Computed values

- B4CrNb4Os in P4/m: DFT-PBEsol density of states N(E) averaged over approximately E_F ± 0.2 eV 0.490 states/eV per atom, arithmetic mean of the Voigt and Reuss shear moduli 181.7 GPa, E_VRH 451.7 GPa, elastic tensor component C11 534.8 GPa, elastic tensor component C12 141.2 GPa, elastic tensor component C13 217.8 GPa
- TaIr2Al5 in I4/mmm: BLYP (remark: doubtful: it includes the strain energy of another functional's geometry) formation energy from the elements -0.61 eV/atom
- AgBaTe3Y in Cmcm: PET-OMAD-S (machine-learned potential) mean atomic volume 31.1 Å³ per atom [experiment: volume 31.42 Å³/atom (diffraction)]
- Bi2O6SrTi in R3: DD-r²SCANH (remark: doubtful: the result may have an error that comes from the set-up or the analysis) strong optical absorption onset E_onset at 10 μm⁻¹ 4.454 eV, optical reflectance for 589 nm light 15.94 %, optical constant n at 589 nm 2.329, optical constant n at 193 nm 2.507, extinction coefficient k at 193 nm 1.508
- tetragonal AIS, +2.25% equibiaxial strain in (001): hybrid DFT (HSE06) calculated bandgap energy 1.54 eV [experiment: unstrained AgInS2 (I-42d): band gap 1.87 eV (300 K)]
- Ac4GeI4Si in P2/m, +1.2% equibiaxial strain in (001): rev-vdW-DF2 strain-induced change in total energy 2.080 meV per atom, mean in-plane stress σ_∥ (positive = tensile) 0.692 GPa
- PbZr in Cmcm: r²SCAN+SOC (remark: doubtful: it includes the strain energy of another functional's geometry) formation energy from the elements -0.25 eV/atom
- Pd6ScTa in Cmmm: DFT (r2SCAN) mean atomic volume 15.4 Å³ per atom
- Ti3CrCN in Amm2, spins 120° spiral: DFT (r2SCAN) (remark: doubtful) mean atomic volume 11.9 Å³ per atom
- V2GaC in P63/mmc: v2-sregTM density of states N(E) averaged over approximately E_F ± 0.2 eV 0.573 states/eV per atom
- Re2Se3Te in P3m1: DFT (LDA) (remark: doubtful: it includes the strain energy of another functional's geometry) formation energy from the elements -0.01 eV/atom
- Ag2MgSiTe4 in I-42m, uniaxial strain ε = -1% along [110]: M08-SO calculated bandgap energy 2.99 eV
- K2O6TaZr in Fm-3m: DFT (LDA) density of states N(E) averaged over approximately E_F ± 0.2 eV 0.500 states/eV per atom
- AgAlCuNi in Pmmm, +3% equibiaxial strain in (001): WC density of states N(E) averaged over approximately E_F ± 0.2 eV 0.436 states/eV per atom, Fermi velocity averaged over the Fermi surface 5.743 10⁵ m/s
- Nb3Ru4In in R-3m: optB86b-vdW calculated bandgap energy 0.00 eV
- C26H12F2N2O4 in P21/c: rVV10 (remark: doubtful: the cell isn't fully relaxed) calculated bandgap energy 1.48 eV
- Ag2NiW3 in P4/mmm: MS-B86bl calculated bandgap energy 0.00 eV
- NiSe4Y5 in I4/m, ε_biax = +2.4% in the (001) plane, all other strains zero: hybrid DFT (HSE06) density of states N(E) averaged over approximately E_F ± 0.2 eV 0.603 states/eV per atom, strain-induced change in total energy 13.70 meV per atom, mean in-plane stress σ_∥ (positive = tensile) 3.498 GPa
- Pb2Se5Sn4Te in P3m1: DFT (r2SCAN) formation energy from the elements -0.47 eV/atom
- Ir4ScTi2V2Y in C222: HISS density of states N(E) averaged over approximately E_F ± 0.2 eV 0.446 states/eV per atom
- BaCoP2V in I-4m2, in the SrVCoP2 lattice: PBEsol+DMFT maximum dynamically screened moment of a d shell in the paramagnetic state 0.535 μ_B, instantaneous d-shell moment (maximum over sites) 1.931 μ_B, quasiparticle mass renormalization 1.489
- GeMg4O8Si in F-43m, ε_biax = +1.5% in the (001) plane, all other strains zero: DFT (r2SCAN) (remark: doubtful: two programs disagree under PBEsol) strain-induced change in total energy 5.300 meV per atom
- NbS3SeSn2Te2 in Cm: rev-vdW-DF2 formation energy from the elements -0.47 eV/atom
- VNi3Se4 in Ima2: DFT (r2SCAN) (remark: doubtful) crystallographic density D_x 5.846 g/cm³, average nearest-neighbor distance ⟨d_NN⟩ 2.334 Å, length of lattice vector a 7.544 Å, cell parameter along the b axis 7.691 Å, c-axis lattice parameter 10.63 Å
- AlIn2Sb4Y in I4/mmm: PET-MAD-S 1.6 (machine-learned potential) mean atomic volume 27.9 Å³ per atom
- C4H12Al2B12Cl12 in P21/c, at a pressure of 1 GPa: HSE06+D3 length of lattice vector a 8.729 Å, cell parameter along the b axis 10.16 Å, c-axis lattice parameter 13.73 Å, crystallographic density D_x 1.837 g/cm³, average nearest-neighbor distance ⟨d_NN⟩ 1.518 Å, distance from boron to the closest atom in its first coordination shell 1.742 Å [experiment: C4H12Al2B12Cl12 (P21/c): a = 8.907, b = 10.447, c = 14.033 Å (single crystal, 100 K, single-crystal X-ray diffraction, on the paper's own axes)]
- In6O12W in R-3, uniaxial strain ε = +2.4% along [0001]: TPSS mean atomic volume 12.7 Å³ per atom [experiment: unstrained In6O12W (R-3): volume 12.19 Å³/atom (diffraction)]
- La2P3Pd2Pt2 in I-4m2: r²SCAN+SOC density of states N(E) averaged over approximately E_F ± 0.2 eV 0.230 states/eV per atom
- layered perovskite Ca3O7Ti2, at a pressure of 10 GPa: DFT-PBEsol mean atomic volume 11.1 Å³ per atom
- AgSn2Te3 in Immm: hybrid DFT (HSE06) (remark: doubtful: it includes the strain energy of another functional's geometry) formation energy from the elements -0.21 eV/atom
- Ba2Au6Tl5Pb in Pm: DFT-PBEsol mean atomic volume 25.4 Å³ per atom
- GaPd2Sc3Sn3 in P-6: hybrid DFT (HSE06) mean atomic volume 20.0 Å³ per atom